Calculated properties

yttrium rhodium copper silicide (YRhCuSi2) (space group I-4m2), lattice parameters set to YAuCuSi2 values by GGA-PBEsol -> electron-phonon resistivity at 300 K 28.8 μΩ cm
CoAl (space group Pmmn) by v2-sregTM -> computed energy band gap 0.00 eV [experimental value: CoAl (Pm-3m): band gap 0 eV (metallic, no gap)]
hafnium sulfide (HfS3) (space group P21/m) by DD-RSH-CAM -> computed Eg (direct) 2.253 eV [experimental value: HfS3 (monoclinic ZrSe3-type, P21/m): smallest direct gap 2.3 eV (nanostructure, UV-vis-NIR absorption)]
LaRhSn3 (space group I4mm) by PET-OMAD-S (machine-learned potential) -> Hill-averaged shear modulus GH 11.77 GPa, E_Hill 33.69 GPa, elastic constant C11 111.5 GPa, elastic constant C12 66.55 GPa, elastic constant C13 62.74 GPa, elastic constant C33 121.6 GPa